First-principles data

MgTiO3 in I4/mcm was studied in DFT-LDA (remark: doubtful), where its effective mass of electrons equals 0.75 mₑ.
zinc-blende ZnO was studied in rigid-ion Morse (force field), where its cell volume per atom equals 11.7 Å^3/atom. As measured, ZnO (P63mc) has a volume of 11.90 Å³/atom (293 K, diffraction).
strontium plumbate in Imma was studied in DFT (PBE), where its effective mass of electrons equals 0.44 mₑ.
3C-silicon carbide (+1.2% shear strain between [001] and [110]) was studied in GW (G0W0@PBE), where its calculated minimum vertical band gap equals 5.514 eV. Experiment gives unstrained SiC (3C, F-43m) a smallest direct gap of 6.0 eV (298 K).